Simulation summary

We ran DFT (LDA) on 1T-tin(IV) selenide in P3̄m1 (+0.5% uniaxial strain along [1-100]) (remark: without LO-TO splitting) and found that its highest Γ-point phonon frequency is 244 cm⁻¹. We ran DFT (PBE) on elpasolite Cs2LiLaCl6 in Fm-3m (on the lattice of Cs2LiYCl6) (remark: without LO-TO splitting) and found that its highest Γ-point phonon frequency is 276 cm⁻¹. We ran SevenNet-l3i5 (machine-learned potential) on Na₃NbO₉Ta₂ in P3̄m1 (remark: without LO-TO splitting) and found that its highest Γ-point phonon frequency is 904 cm⁻¹. We ran MACE-MPA-0 (machine-learned potential) on Fe2CoNi2 in I4mm (remark: without LO-TO splitting) and found that its highest Γ-point phonon frequency is 241 cm⁻¹. When w-BN in P63mc is calculated with DFT (r2SCAN) (remark: without LO-TO splitting), the highest Γ-point phonon frequency is 1142 cm⁻¹. In the lab, BN (hexagonal, AA' stacking, P63/mmc) shows a highest zone-centre phonon of 1366 cm⁻¹ (Raman spectroscopy). We ran PET-OMat-S (machine-learned potential) on Bi₂Na in Fd3̄m (remark: without LO-TO splitting) and found that its highest Γ-point phonon frequency is 82 cm⁻¹. When molybdenum sulfoselenide in P6̄m2 is calculated with PBE+D3(BJ) (remark: without LO-TO splitting), the highest Γ-point phonon frequency is 458 cm⁻¹. Measurements on MoSeS (P3m1) find a highest zone-centre phonon of 442 cm⁻¹ (film, 1 layer, 10 K, Raman). We ran SevenNet-l3i5 (machine-learned potential) on B4 zinc(II) oxide (+2% uniaxial strain along [1-100]) (remark: without LO-TO splitting) and found that its highest Γ-point phonon frequency is 506 cm⁻¹. As measured, unstrained ZnO (P63mc) has a highest zone-centre phonon of 551.7 cm⁻¹ (single crystal, 10 K, inelastic neutron scattering).